DFT results

beta-Sn (space group I41/amd), -1% uniaxial strain along [001]
functional: SCAN
calculated band gap: 0.0 eV
experiment: unstrained Sn (I41/amd): band gap 0 eV (a metal, no gap)